Co₃SSe₂ (space group P4/nmm, no. 129) by DFT-LDA => largest spin moment on one atom 0.000 μB
Sr-Ni-Ga compound Sr₃Ni₄Ga₄ (space group I4̄3m, no. 217) by GGA-PBE => lattice constant a 7.589 Å
indium gallium aluminum arsenide InGa₃Al₂As₆ (space group C2, no. 5), applied [001]–[010] shear of +5.4% by DFT-LDA (remark: doubtful: the gap is so narrow that the bands may be crossed or inverted) => calculated smallest direct gap 0.154 eV
ZrTiO4 (space group P4/mmm) by r²SCAN => volume 10.1 Å³/atom
Co-Ni-Cu compound CoNi₂Cu₃ (space group Pmmm, no. 47), ε_[010] = -1%, uniaxial by EAM (force field) => volume 11.4 Å³/atom
SiGa (space group Fm3̄m, no. 225) by r²SCAN (remark: doubtful: it includes the strain energy of another functional's geometry) => energy relative to the I-4m2 structure 33.77 meV/atom
ZrTi3O8 (space group Cm), +0.8% biaxial strain in the (100) plane by DFT-LDA => calculated smallest direct gap 2.978 eV
m-ZrO₂ by GGA-PBEsol => lattice constant a 5.128 Å, lattice constant b 5.213 Å, lattice constant c 5.295 Å, density 5.865 g/cm³, mean distance to the nearest neighbour 2.083 Å, β of the conventional cell 99.61 ° [experiment: a = 5.148, b = 5.203, c = 5.316 Å (on the paper's own axes), density 5.83 g/cm³ (monoclinic, theoretical density)]